Simulation summary

formula  space group  system  theory  remark  result  experiment
rhombohedral tungsten ditelluride  R3m  -  rev-vdW-DF2  -  shear modulus (Hill average) 29.32 GPa; Young's modulus (Hill average) 70.65 GPa; elastic constant C11 133.0 GPa; elastic constant C12 26.58 GPa; elastic constant C13 14.61 GPa  WTe2 (Pmn21): Young's modulus 149.1 GPa (monolayer)
Hf2TiVN4  P4mm  -2.4% uniaxial strain along [100]  r2SCAN meta-GGA  -  lattice constant c 8.811 Å; density 10.21 g/cm³; mean distance to the nearest neighbour 2.077 Å; shortest distance from Ti to its first shell of neighbours 1.984 Å; longest distance from Ti to its first shell of neighbours 2.367 Å; mean transverse strain 0.642 %  -
rhombohedral Sc₄YN₅  R3̄m  -  optB86b-vdW  -  theoretical band gap 0.00 eV  -
TiMo2ReS8  P-6m2  +4.5% shear strain between [11-20] and [1-100]  rev-vdW-DF2  doubtful  density of states within about 0.4 eV of the Fermi level 0.295 states/eV per atom  -
tetragonal MgZnO₂  P4/mmm  +3% equibiaxial strain in (001)  rigid-ion Morse (force field)  -  lowest optical phonon at the zone centre (negative if imaginary) 159.3 cm⁻¹  -
monoclinic sulfur  C2/m  P = 4.5 GPa  PET-OMat-S (machine-learned potential)  -  volume 17.0 Å³/atom  S (Fddd) at ambient pressure: volume 25.32 Å³/atom (diffraction)
tetragonal NbZrO₄  P4̄m2  -1.2% equibiaxial strain in (001)  DFT (PBEsol)  -  density of states within about 0.2 eV of the Fermi level 0.636 states/eV per atom; energy relative to the unstrained cell 6.161 meV/atom; mean in-plane stress, positive in tension -7.393 GPa  -
tetragonal Mg₂AsH  P4/mmm  -  PET-OMAD-S (machine-learned potential)  -  shear modulus (Hill average) 34.86 GPa; Young's modulus (Hill average) 86.93 GPa; elastic constant C11 107.5 GPa; elastic constant C12 43.08 GPa; elastic constant C13 16.83 GPa; elastic constant C33 146.9 GPa  -
TiSi4C5  R3m  at 4 GPa  GFN1-xTB (tight binding)  -  hole mass (harmonic mean over directions) 1.188 m_e  -
orthorhombic vanadium monoboride  Cmcm  at the lattice parameters of MoB  r2SCAN meta-GGA  -  density of states within about 0.2 eV of the Fermi level 0.354 states/eV per atom; mean Fermi velocity 3.511 10⁵ m/s  -
trigonal Ag₂InSn  P3m1  +2% biaxial strain parallel to (0001), zero out-of-plane strain  r2SCAN meta-GGA  doubtful  density of states within about 0.2 eV of the Fermi level 0.326 states/eV per atom  -
tetragonal AgLaNb₂O₇  I4̄m2  -  SevenNet-l3i5 (machine-learned potential)  -  energy of formation -2.46 eV/atom  -
InY6Li  P-6m2  on the lattice of CaY6Li  DFT (PBE)  -  density of states within about 0.2 eV of the Fermi level 1.606 states/eV per atom; shear modulus (Hill average) 15.42 GPa; Young's modulus (Hill average) 39.04 GPa; elastic constant C11 50.44 GPa; elastic constant C12 21.26 GPa; elastic constant C13 14.76 GPa  -
1T-hafnium disulfide  -  -1.5% biaxial strain parallel to (0001), zero out-of-plane strain  MACE-MPA-0+D3(BJ) (machine-learned potential)  -  energy relative to the unstrained cell 5.891 meV/atom; mean in-plane stress, positive in tension -3.015 GPa  -
tetragonal Ag₂SnBr₄Cl₂  I4/mmm  -  AM05  -  lowest optical phonon at the zone centre (negative if imaginary) -96.44 cm⁻¹  -
rhombohedral Co₂Ni₂Ru  R3̄m  -  DFT (PBEsol)  not the ground state  volume 11.1 Å³/atom  -
rhombohedral yttrium orthoaluminate  R3̄c  +3% biaxial strain parallel to (0001), zero out-of-plane strain  DFT (PBE)  -  lowest optical phonon at the zone centre (negative if imaginary) -29.37 cm⁻¹; mean electronic relative permittivity 4.274; long-wavelength refractive index (mean over directions) 2.067; birefringence (extraordinary less ordinary index) -0.060  unstrained YAlO3 (Pnma): refractive index 1.95 (298 K, Ce-activated), size of the birefringence 0.017 (single crystal, at 589 nm); unstrained YAlO3 (orthorhombic distorted perovskite (Pbnm), Pnma): electronic permittivity 3.7 (single crystal, along c, 300 K, spectroscopic ellipsometry)
LiCuS  P63/mmc  +3% biaxial strain in the (0001) plane, other dimensions held  r2SCAN meta-GGA  doubtful  static permittivity 39.6  -
tetragonal MgHgI₄  P4̄m2  +0.75% equibiaxial strain in (001)  optB88-vdW  without LO-TO splitting  top optical phonon 302 cm-1  -
hexagonal TiNbN₂  P6̄m2  ε_[0001] = +3%, uniaxial  DFT (PBEsol)  -  mean transverse strain -0.547 %  -
SnPtSe4  -  sheet  DFT-LDA  -  theoretical smallest direct gap 1.222 eV  -
rocksalt calcium sulfide  -  -  PBE+D3  -  mean electron mass 0.41 m_e  -
monoclinic Ga₆As₅Sb  Cm  -  DFT (PBEsol)  -  energy of formation -0.26 eV/atom  -
trigonal MgGe₂SnTe₅  P3m1  -  WC  -  density of states within about 0.2 eV of the Fermi level 0.621 states/eV per atom  -